Computed values

Experiment gives unstrained AgIn2 (C16, I4/mcm) a band gap of 0 eV (a metal, no gap).
Task: estimate the HSE06 hybrid DFT result for phi-AgIn₂ (space group I4/mcm) (+1.5% uniaxial strain along [001], other dimensions held).
Answer: theoretical E_g 0.00 eV

Measurements on TiCr2 (P63/mmc) at ambient pressure find a volume of 14.05 Å³/atom (diffraction).
Q: What does r2SCAN meta-GGA give for TiCr2 (space group Fd-3m) (at 12 GPa)?
A: The volume per atom is 12.5 Å³ per atom.

Task: estimate the PBEsol+DMFT result for tetragonal Cs₂NiH₄ (space group I4/mmm).
Answer: max. long-lived d moment (PM state) 0.000 μ_B and maximum instantaneous local moment of a d shell 0.795 μ_B

Task: estimate the GGA-PBEsol result for La5Ga4 (space group C2/m).
Answer: heat of formation -0.52 eV atom⁻¹

Task: estimate the r2SCAN meta-GGA result for Li2ThAs2 (space group P-3m1).
Answer: heat of formation -1.22 eV atom⁻¹

Task: estimate the rigid-ion Morse (force field) result for rhombohedral BaAl₂TiO₆ (space group R3) (R3 order with 67% unlike pairs).
Answer: S-wave velocity of the polycrystalline material 3.227 km/s and Debye temperature derived from elastic moduli 448.2 K

Task: estimate the AM05 result for orthorhombic RhSbTe (space group Pmn2₁).
Answer: heat of formation -0.50 eV atom⁻¹

As measured, unstrained Ba2FeMoO6 (Fm-3m) has a saturation moment per atom of 0.37 μB (polycrystal, 8 K, SQUID magnetometry).
Q: What does rSCAN give for cubic double perovskite Ba₂FeMoO₆ (-2.4% biaxial strain in the (110) plane)?
A: The net magnetization is 0.40 μB per atom.

Q: What does DFT-LDA give for MnCu4Cd5 (space group P4/mmm)?
A: The volume per atom is 14.9 Å³ per atom.

Q: What does OFR2 give for trigonal AsSeBr (space group P3m1)?
A: The electron band mass is 0.42 m₀.

In experiments on Fe3Si (Fm-3m), the saturation moment per atom is 1.2 μB (DO3, extrapolated to 0 K).
Q: What does TM give for cubic Fe₃Si (space group Fm3̄m)?
A: The net magnetization is 1.24 μB per atom.

Q: What does TASK give for ScCr2Si2 (space group I4/mmm) (remark: not the ground state)?
A: The density of states N(E) averaged over approximately E_F ± 0.2 eV is 0.472 states/eV per atom and the highest spin moment of any atom is 3.225 μ_B.